{"compound": "GaBP2", "space_group": "P3m1", "system": "(0001) biaxial strain, ε∥ = +3.6%, ε⊥ = 0", "method": "DFT (PBEsol)", "nearest-neighbor distance averaged over all atoms [Å]": 2.111, "shortest center-to-vertex distance in the P coordination polyhedron [Å]": 1.989, "longest center-to-vertex distance in the P coordination polyhedron [Å]": 2.360}
{"compound": "rock-salt SrTe", "space_group": "Fm-3m", "method": "DFT (PBEsol)", "Poisson's ratio (Voigt–Reuss–Hill average)": 0.246, "speed of sound (longitudinal, polycrystalline) [km s⁻¹]": 3.619, "transverse sound velocity vt of the polycrystalline aggregate [km s⁻¹]": 2.100, "elastic-constant Debye temperature TD [K]": 209.7}
{"compound": "antifluorite Li2Te", "space_group": "Fm-3m", "system": "pressurized to 1.5 GPa", "method": "r²SCAN+rVV10", "volume per atom [Å³ per atom]": 22, "lab value": "Li2Te (Fm-3m) at ambient pressure: volume 22.93 Å³/atom (diffraction)"}
{"compound": "antiperovskite SnSr3O", "space_group": "Pm-3m", "method": "DFT (PBEsol)", "Hill shear modulus [GPa]": 39.19, "Hill-averaged Young's modulus [GPa]": 92.75, "second-order elastic constant C11 [GPa]": 97.70, "second-order elastic constant C12 [GPa]": 24.36, "second-order elastic constant C44 [GPa]": 40.97, "maximum phonon frequency at Γ (simulation cell) [cm^-1]": 326.2}
{"compound": "CaRh2Ge2", "space_group": "I4/mmm", "method": "PET-OMAD-S (machine-learned potential)", "volume per atom [Å³ per atom]": 17}
{"compound": "TiS", "space_group": "P-6m2", "method": "DFT (PBEsol)", "lattice constant a [Å]": 3.222, "unit-cell parameter c [Å]": 3.186, "volumetric mass density [g cm⁻³]": 4.635, "nearest-neighbor distance averaged over all atoms [Å]": 2.449, "lab value": "a = 3.287, c = 3.21 Å (powder); TiS (P63/mmc): density 4.57 g/cm³ (x-ray)"}
{"compound": "NaSbF6", "space_group": "Fm-3m", "system": "uniaxially strained by +1.5% along [111]", "method": "DFT (PBEsol)", "conduction-band effective mass [m0]": 0.87}
{"compound": "rock-salt CaO", "space_group": "Fm-3m", "system": "(001) biaxial strain, ε∥ = +3.6%, ε⊥ = 0", "method": "hybrid DFT (HSE06)", "theoretical Eg [eV]": 5.1, "lab value": "unstrained CaO (Fm-3m): band gap 6.9 eV (direct, optical)"}